First-principles data

We ran GGA-PBEsol on sodium hexafluoroantimonate (NaSbF6) (space group Fm-3m) and found that its E_f is -2.5 eV/atom. Experiment gives NaSbF6 (Fm-3m) a formation enthalpy of -2060 kJ/mol (298 K).
We ran GGA-PBEsol on LiGe2P3 (space group Cc) (remark: doubtful: it relaxed to a cell whose proportions differ from the given one's by over 8%) and found that its E_f is -0.2 eV/atom.
We ran DFT-LDA on C10H12N2O4 (space group P-1) (remark: doubtful: it includes the strain energy of another functional's geometry) and found that its E_f is -0.5 eV/atom.
When Mg4Nb2O9 (space group P321) (P321 order with 50% unlike pairs) is calculated with HSE06 hybrid DFT, the E_f is -2.8 eV/atom. As measured, Mg4Nb2O9 (P-3c1) has a formation enthalpy of -4424 kJ/mol (powder, DSC heat of reaction of MgO with Nb2O5).
When Sn6AgCu (space group R-3) is calculated with SG4, the E_f is 0.0 eV/atom.
When ordered Zr0.375Hf0.625Si (space group Pm) is calculated with PET-MAD-S 1.6 (machine-learned potential), the E_f is -0.9 eV/atom.
We ran r2SCAN meta-GGA on AlHfS2 (space group R-3m) and found that its E_f is -1.1 eV/atom.
We ran rev-vdW-DF2 on Ni5Fe2Nb (space group I4/mmm) (remark: doubtful: it includes the strain energy of another functional's geometry) and found that its E_f is -0.1 eV/atom.
When BaRu2SnO6 (space group P4/mmm) is calculated with HSE06 hybrid DFT (remark: doubtful: it includes the strain energy of another functional's geometry), the E_f is -1.4 eV/atom.
We ran LAK on O3-RhNaO2 (remark: doubtful: it includes the strain energy of another functional's geometry) and found that its E_f is -1.5 eV/atom.
When Sc2S2Se (space group Immm) is calculated with r2SCAN meta-GGA, the E_f is -2.1 eV/atom.
We ran r2SCAN meta-GGA on SnPd (space group P6/mmm) and found that its E_f is -0.4 eV/atom.
We ran HSE06 hybrid DFT on SnMnAgTlI6 (space group R3) and found that its E_f is -0.7 eV/atom.
When Ir5MnV4 (space group P4/mmm) is calculated with r2SCAN meta-GGA, the E_f is -0.5 eV/atom.
When Zn2PdCuTi8 (space group I4/mmm) is calculated with r2SCAN meta-GGA, the E_f is -0.2 eV/atom.
When Hf7W6O30 (space group P3) is calculated with HSE06 hybrid DFT, the E_f is -2.7 eV/atom.
When In4Fe5Mn (space group P4/mmm) is calculated with DFT-LDA, the E_f is 0.3 eV/atom.
We ran GGA-PBEsol on Ni7W (space group P-6m2) and found that its E_f is 0.0 eV/atom.
We ran r²SCAN+rVV10 on GaAg5Mn2 (space group Pbam) (remark: not the ground state) and found that its E_f is 0.0 eV/atom.
When Hf4C3O (space group Cmmm) is calculated with rSCAN (remark: doubtful: it includes the strain energy of another functional's geometry), the E_f is -1.7 eV/atom.
When Ba3Nb2HfO9 (space group P-3m1) is calculated with vdW-DF-cx (remark: doubtful: it includes the strain energy of another functional's geometry), the E_f is -3.4 eV/atom.
When NdOI (space group P4/nmm) is calculated with MACE-MPA-0 (machine-learned potential) (remark: doubtful: it includes the strain energy of another functional's geometry), the E_f is -2.9 eV/atom.
We ran HSE06+D3(BJ) on BaSbTe2F (space group C2/m) and found that its E_f is -1.7 eV/atom.
When MnFeCoNi (space group I-4m2) is calculated with GGA-PBEsol, the E_f is 0.0 eV/atom.
When ScYGe2O7 (space group C2) is calculated with MS1 (remark: doubtful: it includes the strain energy of another functional's geometry), the E_f is -2.7 eV/atom.
When MnPdP (space group P-62m) is calculated with optB88-vdW (remark: not the ground state; doubtful: it includes the strain energy of another functional's geometry), the E_f is -0.3 eV/atom.
We ran r2SCAN meta-GGA on ordered SnS0.4Se0.6 (space group I4/mmm) and found that its E_f is -0.4 eV/atom.
When BiNa2Rb (space group Pmmn) is calculated with MACE-MPA-0 (machine-learned potential), the E_f is -0.4 eV/atom.
When GaAlS3 (space group R3m) is calculated with rev-vdW-DF2, the E_f is -0.9 eV/atom.
We ran DFT-LDA on PdK2F3Cl (space group Amm2) and found that its E_f is -2.1 eV/atom.
When BiAgSrBa (space group F-43m) is calculated with r²SCAN+rVV10, the E_f is -0.7 eV/atom.
When LaInS2 (space group R-3m) is calculated with RPA@r²SCAN, the E_f is -1.6 eV/atom.